{"compound": "Li2Al2SeTe3", "space_group": "C2, #5", "method": "SevenNet-0 (machine-learned potential)", "ΔE_f [eV per atom]": -0.82}
{"compound": "TiRu2RhAl2", "space_group": "P4mm", "method": "SG4", "ΔE_f [eV per atom]": -0.82}
{"compound": "CaSb2O4", "space_group": "I4/mmm, #139", "method": "DFT-LDA", "remark": "doubtful: it includes the strain energy of another functional's geometry", "ΔE_f [eV per atom]": -1.92}
{"compound": "Cr6AgSe8", "space_group": "R-3", "method": "SevenNet-l3i5 (machine-learned potential)", "elastic stiffness c44 [GPa]": 20.24, "Voigt-Reuss-Hill Poisson ratio ν_VRH": 0.350, "longitudinal wave velocity of the polycrystalline aggregate [km/s]": 3.675, "isotropic aggregate V_S [km/s]": 1.765, "Debye temperature from elastic constants [K]": 222.1}
{"compound": "Cs2PtCl4IBr", "space_group": "I4mm", "method": "DFT (PBEsol)", "ΔE_f [eV per atom]": -1.26}
{"compound": "IrPtAg2Al4", "space_group": "P4mm, #99", "method": "SevenNet-l3i5 (machine-learned potential)", "ΔE_f [eV per atom]": -0.54}
{"compound": "Bi2Si2O7", "space_group": "C2/m, #12", "system": "-0.5% (001) biaxial strain", "method": "GW (G₀W₀@HSE06)", "calculated lowest direct band-gap energy E_dir [eV]": 4.298}
{"compound": "1T-HfS2", "space_group": "P-3m1, #164", "method": "HSE12", "effective mass of electrons [mₑ]": 0.59}
{"compound": "EuNi2Ga", "space_group": "P63/mmc", "method": "r2SCAN meta-GGA", "net spin moment [μB per atom]": 1.75}
{"compound": "LaNiSnGe2", "space_group": "I4mm, #107", "method": "DFT (PBEsol)", "ρ_calc [g cm⁻³]": 7.646, "avg. NN distance r_NN [Å]": 2.567, "lattice parameter a [Å]": 4.515, "lattice parameter c [Å]": 9.835, "average nearest-neighbor distance at the 17-coordinate La site [Å]": 3.384}
{"compound": "β-CuCNS", "space_group": "R3m, #160", "system": "-3% equibiaxial strain in (10-10), other strain components zero", "method": "HSE06 hybrid DFT", "calculated lowest direct band-gap energy E_dir [eV]": 3.378, "observed": "CuCNS (rhombohedral beta-CuCNS, R3m): smallest direct gap = 3.84 eV (film, UV-vis absorption)"}
{"compound": "wurtzite ZnTe", "system": "+1.5% (11-20) biaxial strain", "method": "DFT (PBEsol)", "harmonic average of the effective mass of holes over crystal directions [mₑ]": 0.217, "E_strain [meV/atom]": 3.256, "avg. in-plane stress (+ = tension) [GPa]": 1.421, "observed": "unstrained ZnTe (zincblende, F-43m): hole mass = 0.6 m_e"}
{"compound": "InGa3NAs3", "space_group": "P3m1", "method": "DFT-LDA", "density of states within about 0.2 eV of the Fermi energy [states/eV per atom]": 0.110}
{"compound": "Hf2Zr7C6", "space_group": "P1, #1", "method": "DFT (PBEsol)", "ΔE_f [eV per atom]": -0.81}
{"compound": "La4Pt3Au", "space_group": "Pmm2, #25", "method": "DFT-LDA", "ΔE_f [eV per atom]": -1.03}
{"compound": "α-Zn2V2O7", "method": "PBEsol0", "calculated VBM–CBM gap [eV]": 4.98}